Computed values

According to r2SCAN+D3(BJ), MgSnO2 (#129) has a unit-cell edge length a of 3.851 angstrom, a cell length c of 7.735 angstrom, a density of 5.067 g/cm^3 and an average nearest-neighbour interatomic distance of 2.043 angstrom.
According to PBE+D3(BJ), scandium monoselenide (#164) has a unit-cell edge length a of 3.759 angstrom, a cell length c of 21.29 angstrom, a density of 4.740 g/cm^3, an average nearest-neighbour interatomic distance of 2.654 angstrom and a min. NN distance for Sc of 2.588 angstrom.
At the rev-vdW-DF2 level, GaAlB2N4 (P-6m2) shows a unit-cell edge length a of 2.911 angstrom, a cell length c of 12.78 angstrom, a density of 3.087 g/cm^3 and an average nearest-neighbour interatomic distance of 1.681 angstrom.
According to PBEsol, Sb2GaPAs2 (#71) (at 2 GPa) has a unit-cell edge length a of 3.893 angstrom, a lattice constant b of 5.569 angstrom, a cell length c of 11.58 angstrom, a density of 6.536 g/cm^3, an average nearest-neighbour interatomic distance of 2.684 angstrom and a mean bond length between the Sb site and its 6 nearest neighbours of 2.787 angstrom.
According to PBE, Mn3NiCu2Al6 (#10) (at 6 GPa) has a unit-cell edge length a of 7.035 angstrom, a lattice constant b of 2.772 angstrom, a cell length c of 8.332 angstrom, a density of 5.700 g/cm^3, an average nearest-neighbour interatomic distance of 2.520 angstrom and a distance from copper to the closest atom in its first coordination shell of 2.544 angstrom.
At the r2SCAN level, Nb4C3N (#42) shows a unit-cell edge length a of 5.720 angstrom, a lattice constant b of 6.066 angstrom, a cell length c of 10.49 angstrom, a density of 7.691 g/cm^3 and an average nearest-neighbour interatomic distance of 2.247 angstrom.
At the PBE level, Ba3HfTi2O9 (Amm2) (+1% uniaxial strain along [001]) shows a unit-cell edge length a of 4.074 angstrom, a lattice constant b of 17.36 angstrom, a cell length c of 5.855 angstrom, a density of 6.658 g/cm^3, an average nearest-neighbour interatomic distance of 2.133 angstrom and a distance from hafnium to the closest atom in its first coordination shell of 2.042 angstrom.
According to PBE, AgSbTi2O6 (#146) (-1.5% biaxial strain in the (0001) plane) has a unit-cell edge length a of 5.131 angstrom, a cell length c of 17.72 angstrom, a density of 5.194 g/cm^3, an average nearest-neighbour interatomic distance of 1.978 angstrom, a distance from oxygen to the closest atom in its first coordination shell of 1.860 angstrom and a largest O–ligand distance in the first coordination shell of 2.111 angstrom.
According to PBEsol, Ba3ZrTi2O9 (#99) (at 20 GPa) has a unit-cell edge length a of 3.933 angstrom, a cell length c of 11.71 angstrom, a density of 6.811 g/cm^3, an average nearest-neighbour interatomic distance of 2.094 angstrom, a distance from oxygen to the closest atom in its first coordination shell of 1.883 angstrom and a largest O–ligand distance in the first coordination shell of 2.062 angstrom.
According to PBEsol, niobium (#229) has a unit-cell edge length a of 3.267 angstrom, a density of 8.850 g/cm^3, an average nearest-neighbour interatomic distance of 2.829 angstrom, a distance from niobium to the closest atom in its first coordination shell of 2.829 angstrom and a largest Nb–ligand distance in the first coordination shell of 2.829 angstrom. Experiment gives Nb (Im-3m) a = 3.301 Å (cubic) and a density of 8.57 g/cm³ (cubic, 298 K).
At the LDA level, TlSe-type thallium indium ditelluride (+1% biaxial strain in the (110) plane) shows a unit-cell edge length a of 8.286 angstrom, a cell length c of 7.107 angstrom, a density of 7.820 g/cm^3, an average nearest-neighbour interatomic distance of 2.979 angstrom, a distance from tellurium to the closest atom in its first coordination shell of 2.807 angstrom and a largest Te–ligand distance in the first coordination shell of 2.812 angstrom. In experiments on unstrained TlInTe2 (I4/mcm), a = 8.494 Å.
At the PBE level, CdHgSSe (#156) shows a unit-cell edge length a of 4.318 angstrom, a cell length c of 7.043 angstrom, a density of 6.190 g/cm^3 and an average nearest-neighbour interatomic distance of 2.610 angstrom.
According to r2SCAN+rVV10, WPtS4 (#10) has a unit-cell edge length a of 5.444 angstrom, a lattice constant b of 3.411 angstrom, a cell length c of 6.187 angstrom, a density of 7.333 g/cm^3, an average nearest-neighbour interatomic distance of 2.400 angstrom and a conventional unit cell angle β of 91.69 degrees.
According to PBEsol, TaNb3S8 (#10) (-0.75% biaxial strain in the (001) plane) has a unit-cell edge length a of 6.165 angstrom, a lattice constant b of 3.268 angstrom, a cell length c of 11.17 angstrom, a density of 5.283 g/cm^3, an average nearest-neighbour interatomic distance of 2.416 angstrom and a distance from niobium to the closest atom in its first coordination shell of 2.416 angstrom.
According to r2SCAN, aluminum diboride (#191) has a unit-cell edge length a of 2.994 angstrom, a cell length c of 3.255 angstrom, a density of 3.194 g/cm^3 and an average nearest-neighbour interatomic distance of 1.944 angstrom. As measured, it has a = 3.01, c = 3.25 Å (C32) and a density of 3.19 g/cm³ (298 K).
At the PBE level, RuNbN2 (P3m1) (at 9 GPa) shows a unit-cell edge length a of 3.243 angstrom, a cell length c of 5.331 angstrom, a density of 7.594 g/cm^3, an average nearest-neighbour interatomic distance of 1.969 angstrom, a distance from nitrogen to the closest atom in its first coordination shell of 1.891 angstrom and a largest N–ligand distance in the first coordination shell of 2.110 angstrom.
At the PBEsol level, BaPbHf2O6 (P4/mmm) shows a unit-cell edge length a of 4.132 angstrom, a cell length c of 8.259 angstrom, a density of 9.392 g/cm^3, an average nearest-neighbour interatomic distance of 2.231 angstrom, a distance from hafnium to the closest atom in its first coordination shell of 2.043 angstrom and a largest Hf–ligand distance in the first coordination shell of 2.087 angstrom.
At the LDA level, In2Ga2PAs3 (#160) shows a unit-cell edge length a of 4.077 angstrom, a cell length c of 40.21 angstrom, a density of 5.377 g/cm^3 and an average nearest-neighbour interatomic distance of 2.462 angstrom.
According to PBE, HfZr2TiO8 (#8) has a unit-cell edge length a of 11.20 angstrom, a lattice constant b of 3.978 angstrom, a cell length c of 7.924 angstrom, a density of 5.397 g/cm^3, an average nearest-neighbour interatomic distance of 2.020 angstrom and a conventional unit cell angle β of 110.7 degrees.
According to PBE, ScGaN2 (#123) (+4.5% biaxial strain in the (001) plane) has a unit-cell edge length a of 3.256 angstrom, a cell length c of 4.294 angstrom, a density of 5.205 g/cm^3, an average nearest-neighbour interatomic distance of 2.147 angstrom, a distance from scandium to the closest atom in its first coordination shell of 2.147 angstrom and a largest Sc–ligand distance in the first coordination shell of 2.302 angstrom.
At the PBEsol level, Ga2Al2AsSb3 (#115) shows a unit-cell edge length a of 4.265 angstrom, a cell length c of 12.08 angstrom, a density of 4.790 g/cm^3 and an average nearest-neighbour interatomic distance of 2.597 angstrom.
According to PBEsol, CaCo4O8 (#166) (-1% uniaxial strain along [0001]) has a unit-cell edge length a of 5.587 angstrom, a cell length c of 16.03 angstrom, a density of 4.643 g/cm^3, an average nearest-neighbour interatomic distance of 1.907 angstrom, a distance from oxygen to the closest atom in its first coordination shell of 1.857 angstrom and a largest O–ligand distance in the first coordination shell of 1.879 angstrom.
At the PBE level, AuGaTe2 (#166) (at 1 GPa) shows a unit-cell edge length a of 4.129 angstrom, a cell length c of 19.92 angstrom, a density of 8.822 g/cm^3, an average nearest-neighbour interatomic distance of 2.900 angstrom, a distance from gold to the closest atom in its first coordination shell of 2.898 angstrom and a largest Au–ligand distance in the first coordination shell of 2.898 angstrom.
At the PBE level, Sn2SSe (R-3m) (-3% biaxial strain in the (10-10) plane) shows a unit-cell edge length a of 4.272 angstrom, a cell length c of 20.00 angstrom, a density of 5.666 g/cm^3, an average nearest-neighbour interatomic distance of 2.913 angstrom, a distance from selenium to the closest atom in its first coordination shell of 2.982 angstrom and a largest Se–ligand distance in the first coordination shell of 3.003 angstrom.